At the HSE06+D3 level, Hg₃HfCl₆ in P1̄ shows an E_f of -1.3 eV/atom.
At the DFT (r2SCAN) level, NaBaOI in P4/nmm shows an electronic dielectric constant of 4.19.
According to r2SCAN+rVV10, Bi₂InSe₄Cl in R3m has a me* of 0.26 mₑ.
According to DFT (r2SCAN), K₂Pd₃Te₄ in Fddd has a computed energy gap of 0.5 eV.
At the rev-vdW-DF2 level, Pb₂GeBr₆ in P3̄1m shows a cell volume per atom of 34 Å³/atom.
According to DFT (PBEsol), SrBe₂Si₂ in I4/mmm has an E_f of -0.2 eV/atom.
According to r2SCAN+rVV10, NaAs3O4Cl2 in P1 has a cell volume per atom of 17 Å³/atom.
According to r2SCAN+rVV10, layered perovskite calcium pyroniobate in P2₁ has a cell volume per atom of 13 Å³/atom. Experimentally, it has a volume of 12.75 Å³/atom (diffraction).
According to r2SCAN+D4, Nb2O2Br3Cl in P1 has an E_f of -1.9 eV/atom.
According to DFT (r2SCAN), LaAl₃S₆ in R3 has an E_f of -1.5 eV/atom.
At the r2SCAN+rVV10 level, RbAuTe in Pmma shows a ρ of 6.41 g cm⁻³ and a cohesive energy (E_coh) of 3.12 eV/atom.
According to DFT (r2SCAN), HfOsAs in P6̄2m has a ρ of 15.11 g cm⁻³, an E_hull (compound itself excluded from the hull) of 147 meV per atom, a cohesive energy (E_coh) of 6.40 eV/atom and a DOS(EF) of 0.62 per eV per atom.
According to DFT (r2SCAN), PbWO₃(TeO₃) in Cm has a computed energy gap of 2.7 eV.
At the hybrid DFT (HSE06) level, ScAc₃O₆ in R3 shows a computed energy gap of 4.8 eV.
At the r2SCAN, from the Fermi surface level, Ba₄Pd₄P₃ in R3 shows a mean plasma energy ħω_p of 1.43 eV.
According to derived from perturbation theory for the dielectric response (r2SCAN), HfS₂ (hafnium disulfide) in Fd3̄m has a maximum principal refractive index n_max of 2.77 and a maximum principal value of the hafnium Born effective charge tensor of 8.86 e.
At the r2SCAN+rVV10 level, Ac₄BiSb₃O₄ in Cm shows an E_f of -2.5 eV/atom.
According to r2SCAN, from the Fermi surface, PdBi₂ in I4/mmm has a mean plasma energy ħω_p of 6.27 eV.
According to DFT (r2SCAN), K₂MoO₄ (potassium molybdate) in Pnma has a magnetization M of 0.0 Bohr magnetons per atom.
According to hybrid DFT (HSE06), LaYS₃ (lanthanum yttrium sulfide) in R3c has a computed smallest direct band-gap energy Eg,dir of 3.72 eV. As measured, LaYS3 (P21/m) has a band gap of 2.0 eV (at an unstated temperature).
According to r2SCAN, averaged at 300 K, defect chalcopyrite HgAl₂S₄ has a ⟨mh*⟩ of 2.33 mₑ.
According to r2SCAN+rVV10, NaLiZnBr₄ in Pc has an E_f of -1.4 eV/atom.
At the r2SCAN+rVV10 level, KBa(BH₄)₂ in R3̄m shows a lowest of the three principal plasma energies of 2.00 eV, an α_sol (flat surface) of 61 %, a −ε1/ε2 at 633 nm of 0.32, a spectral reflectance at 633 nm of 41 %, a luminous transmittance in daylight (10 nm film) of 87 % and a reflectance contrast between polarisations at 633 nm of 47 points.
According to hybrid DFT (HSE06), CuZn₂AlS₄ in I4̄2m has a computed smallest direct band-gap energy Eg,dir of 3.09 eV.